Experimentally, unstrained V (Im-3m) has a volume of 13.83 Å³/atom (diffraction). According to DFT (PBEsol), V [Im-3m] (+1% biaxial strain in the (001) plane) has a V/N of 13.1 Å^3/atom.

At the DFT (PBEsol) level, antifluorite K2S (6 GPa) shows a Hill-averaged shear modulus GH of 8.31 GPa, a polycrystalline Young's modulus (Hill) of 23.46 GPa, an elastic stiffness coefficient c11 of 57.66 GPa, an elastic stiffness coefficient c12 of 38.14 GPa and an elastic stiffness coefficient c44 of 7.45 GPa.

In experiments on unstrained Ti2InC (P63/mmc), the band gap is 0 eV (a metal, no gap). At the DFT (PBE) level, Ti2InC [P63/mmc] (+2% biaxial strain in the (0001) plane, other dimensions held) shows a calculated E_gap of 0.00 eV.

According to DFT (PBEsol), TaInN2 [P3m1] has a crystal density of 7.547 g/cm^3, a nearest-neighbor distance averaged over all atoms of 2.008 Å, an a of 3.340 Å, a unit cell dimension c of 7.372 Å and a ⟨dNN⟩ (In site, 4-fold coordination) of 2.578 Å.

According to SCAN, orthorhombic BaCl2 [Pnma] has a calculated direct band gap of 5.554 eV.

In the lab, unstrained Au (Fm-3m) shows a plasma energy of 8.6 eV (Drude fit to optical data). According to DFT (PBEsol), Au [Fm-3m] (+3% biaxial strain in the (110) plane, other dimensions held) has a DOS within ~0.2 eV of EF of 0.295 states/eV per atom, a Fermi-surface average of vF of 13.13 10⁵ m/s, a free-carrier plasma energy averaged over all directions of 8.669 eV, a direction-averaged ρλ of 8.720 10⁻¹⁶ Ω m² and an average in-plane normal stress (+ tensile, − compressive) of 9.127 GPa.

Experiment gives CsCl (Pm-3m) a band gap of 8.3 eV. At the hybrid DFT (HSE06) level, α-CsCl [Pm-3m] shows a calculated direct band gap of 6.585 eV.

According to HSE06@PBE, antifluorite Rb2S [Fm-3m] has a calculated E_gap of 2.91 eV.

At the PET-OMat-S (machine-learned potential) level, T2-MgAl2C2 [P-3m1] (-1.6% biaxial strain in the (11-20) plane) shows an elastic strain energy of 5.778 meV/atom and an average in-plane normal stress (+ tensile, − compressive) of -5.071 GPa.

At the DFT (LDA) level, GaBP2 [P3m1] (remark: doubtful: the gap is so narrow that the bands may be inverted) shows a me* of 0.32 m_e.

At the LAK level, GaAlBP3 [P3m1] shows a calculated E_gap of 1.57 eV.

At the MACE-MPA-0 (machine-learned potential) level, Zr2HfCN2 [I4/mmm] shows a V/N of 12.3 Å^3/atom.

At the DFT (PBEsol) level, TaAl3 [P4/mmm] shows a DOS within ~0.2 eV of EF of 0.421 states/eV per atom, a Fermi-surface average of vF of 5.864 10⁵ m/s, a Hill-averaged shear modulus GH of 43.78 GPa, a polycrystalline Young's modulus (Hill) of 116.4 GPa, a ν_VRH of 0.329 and a polycrystalline P-wave velocity of 5.097 km s⁻¹.

At the DFT (PBEsol) level, Cs3RbH4 [Pm-3m] shows a bulk modulus B of 11 GPa.

At the MACE-MPA-0 (machine-learned potential) level, MoCu2Al [F-43m] shows a ΔEf of 0.17 eV atom⁻¹.

Measurements on RuAs2 (Pnnm) find a band gap of 0.8 eV (powder, 300 K, optical reflectance). According to GW (G0W0 from LDA), löllingite-type RuAs2 has a calculated E_gap of 0.78 eV.

At the SevenNet-0 (machine-learned potential) level, W2MoC3 [P-6m2] shows a Hill-averaged shear modulus GH of 137.5 GPa, a polycrystalline Young's modulus (Hill) of 368.2 GPa, an elastic stiffness coefficient c11 of 512.6 GPa, an elastic stiffness coefficient c12 of 294.9 GPa, an elastic stiffness coefficient c13 of 272.5 GPa and an elastic stiffness coefficient c33 of 775.6 GPa.

In experiments on unstrained ZnSe (F-43m), the shear modulus is 28.5 GPa (polycrystal) and the Young's modulus is 70.3 GPa. In experiments on unstrained ZnSe (zinc blende, F-43m), the Poisson's ratio is 0.28. According to DFT (PBEsol), zinc-blende ZnSe [F-43m] (under biaxial strain of +1% in the (001) plane) has a Hill-averaged shear modulus GH of 28.66 GPa, a polycrystalline Young's modulus (Hill) of 74.75 GPa, an elastic strain energy of 0.798 meV/atom, an average in-plane normal stress (+ tensile, − compressive) of 0.714 GPa and a ν_VRH of 0.304.

According to DFT (PBE), Sr6SnPbO2 [Fm-3m] has a Hill-averaged shear modulus GH of 34.87 GPa, a polycrystalline Young's modulus (Hill) of 82.27 GPa, an ω_max(Γ) of the simulation cell of 301.8 1/cm, a ν_VRH of 0.180, a polycrystalline P-wave velocity of 4.122 km s⁻¹ and a S-wave velocity of the polycrystalline material of 2.576 km s⁻¹.

At the DFT (PBEsol) level, Nb2Si [P-3m1] shows a DOS within ~0.2 eV of EF of 0.524 states/eV per atom, a Fermi-surface average of vF of 5.721 10⁵ m/s, a Hill-averaged shear modulus GH of 43.25 GPa, a polycrystalline Young's modulus (Hill) of 119.1 GPa, an elastic stiffness coefficient c11 of 214.7 GPa and an elastic stiffness coefficient c12 of 110.6 GPa.

Measurements on MgAg (Pm-3m) find a volume of 18.00 Å³/atom (diffraction). At the DFT (PBE) level, CsCl-type MgAg shows a V/N of 18.5 Å^3/atom.

According to DFT (PBEsol), RbKMg2F6 [Fm-3m] has a S-wave velocity of the polycrystalline material of 3.590 km s⁻¹ and an elastic-constant Debye temperature TD of 503.8 K.

Experiment gives unstrained CdTe (zincblende, F-43m) a hole mass of 0.66 m_e (77 K). According to DFT (PBE), zinc-blende CdTe (under biaxial strain of -1.5% in the (110) plane) has a harmonic mean of the directional hole effective masses of 0.173 m_e.

According to TPSS, TaW2Nb [Pmmm] has a DOS within ~0.2 eV of EF of 0.660 states/eV per atom and a Fermi-surface average of vF of 6.926 10⁵ m/s.